DFT results

1. hexagonal indium(III) nitride, (10$\bar{1}$0) slab, d$_{slab}$ = 6.1 Å: GGA-PBEsol electron affinity 4.61 eV; vs experiment: InN (P63mc): electron affinity = 5.8 eV
2. TiFe (Pm-3m), Co substituting for Fe, 12.5% Co: PW91 density of states within about 0.4 eV of the Fermi level 0.515 states/eV per atom, net spin moment of the cell 0.000 μB, largest spin moment on one atom 0.000 μB
3. MgHf$_2$Zr (Pmm2): GGA-PBEsol density of states within about 0.4 eV of the Fermi level 1.032 states/eV per atom
4. Hg2SSe (P3m1), Sb substituting for S (site 1 of 2), 1 in 8: GGA-PBEsol substitution energy 1.27 eV
5. TiMoGe$_2$Si$_2$ (C2), (100) slab, d$_{slab}$ = 8.4 Å: GGA-PBE work function 4.35 eV
6. InGa$_3$TeSe$_3$ (P3m1), Sb-on-Se substitution (site 2 of 3), 1 out of 12: MACE-MPA-0+D3(BJ) (machine-learned potential) substitution energy 1.55 eV
7. NbW$_3$Se$_3$STe$_4$ (Pm): optB88-vdW energy of mixing from NbW3Se4Te4 and NbW3S4Te4 in the Pm structure 5.140 meV/atom
8. NdMn$_2$Si$_2$ (I4/mmm): PBEsol+U density of states within about 0.4 eV of the Fermi level 0.665 states/eV per atom, spin polarisation near the Fermi level -5.62 %, largest spin moment on one atom 2.951 μB; vs experiment: ordered moment = 2.83 μB (for Nd, 1.6 K, neutron diffraction)
9. Ga$_2$AlInO$_6$ (Cm): AM05 mean electron effective mass 0.24 m_e
10. MoSeTe (P3m1), free-standing 2D crystal, 1 layer thick: PET-OMat-S+D3(BJ) (machine-learned potential) formation energy -0.34 eV/atom
11. HfTaNb$_2$N$_4$ (P3m1), (11$\bar{2}$0) slab, d$_{slab}$ = 6.0 Å: GGA-PBE mean distance to the nearest neighbour 2.080 Å, distance between the film's outermost nuclei 4.588 Å, shortest distance between two atoms 1.994 Å
12. InGaAlSb3 (P3m1), (11-20) surface, 4.4 Å film: SCAN ionization energy 5.06 eV
13. CuAu-I ordered InGaAs$_2$, neutral Li at an interstitial site, supercell size: 32 atoms, reference: pure elements: GGA-PBE formation energy -0.16 eV
14. WMoN$_2$ (P6$_3$/mmc), neutral N vacancy, supercell of 32 atoms: GGA-PBEsol mean outward shift of the defect site's first shell of neighbours -0.015 Å, largest shift of a host atom 0.073 Å
15. GdLi (Pm$\bar{3}$m), (110) slab, d$_{slab}$ = 5.2 Å: r²SCAN+D4 net magnetic moment 4.46 μB/atom
16. Bi$_2$Sb$_2$SeTe$_5$ (Pm), free-standing 2D crystal, 1 layer thick: SevenNet-l3i5+D3(BJ) (machine-learned potential) formation energy -0.13 eV/atom